We ran DFT-PBEsol on cubic Fe3 W1 in Fm-3m and found that its DOS near E_F (about ±0.4 eV) is 0.888 states/eV per atom, its near-E_F spin polarization is 1.57 %, its polycrystalline shear modulus in the Voigt-Reuss-Hill approximation is 78.77 GPa, its aggregate Young's modulus Y (VRH) is 213.5 GPa, its max. Γ phonon freq. (computed cell) is 250.7 cm^-1 and its largest local magnetic moment (spin contribution) is 2.492 Bohr magnetons. We ran PBE0 on Cd substituting for Cu in Cu2ScGaO4 in P-3m1 (12.5% Cd) and found that its computed largest gap near E_F is 1.673 eV and its computed electronic gap between occupied and empty levels is 0.000 eV. When the (110) surface of Pb2OFCl in Cmme (10.6 Å film) is calculated with DFT-PBEsol, the electron affinity is 3.0 eV. We ran PET-OMat-S+D3(BJ) (machine-learned potential) on monoclinic Al7 As2 In1 P2 Sb4 in Cm and found that its formation energy per atom is -0.2 eV per atom. We ran DFT-PBEsol on manganese on the zinc site in wurtzite ZnO (1 in every 18 substituted) and found that its length of lattice vector a is 3.241 angstrom, its c lattice constant is 5.239 angstrom, its mean dopant–neighbour distance over the 4 closest atoms is 2.011 angstrom and its relative change in mean atomic volume is 0.488 %. When a 2D slab of P-Cu2WS4 (1-layer) is calculated with optB88-vdW, the formation energy per atom is -0.4 eV per atom. We ran DFT-PBEsol on monoclinic As3 Ga1 In4 Sb2 in Cm and found that its alloy formation enthalpy from the Imm2 parent compounds In4GaSb5 and In4GaAs5 is 8.924 meV/atom. We ran RPBE on cadmium on the indium site (site 2 of 3) in monoclinic Al2 Ga1 In3 Sb6 in Cm (Cd doping level: 11.1%) and found that its computed largest gap near E_F is 0.204 eV and its computed electronic gap between occupied and empty levels is 0.000 eV. We ran DFT-PBEsol on Ta5Ge3 in Fmmm and found that its DOS near E_F (about ±0.4 eV) is 0.375 states/eV per atom. When chalcopyrite MgSiAs2 in I-42d is calculated with PBE0, the computed E_g is 2.4 eV. Experiment gives it a band gap of 1.83 eV. We ran DFT-PBEsol on the (100) surface of GaAl4Sb5 in Imm2 (8.7 Å film) and found that its computed minimum direct band gap is 0.638 eV. Experiment gives Al0.8Ga0.2Sb (alloy, F-43m) a band gap of 1.49 eV (300 K, cast ingot, p-type 8.6e17 to 2.8e18 cm-3, optical). When trigonal Ba1 Mg1 N2 Na2 O8 in P-3 is calculated with MACE-MPA-0+D3(BJ) (machine-learned potential), the cell volume per atom is 12 Å3/atom.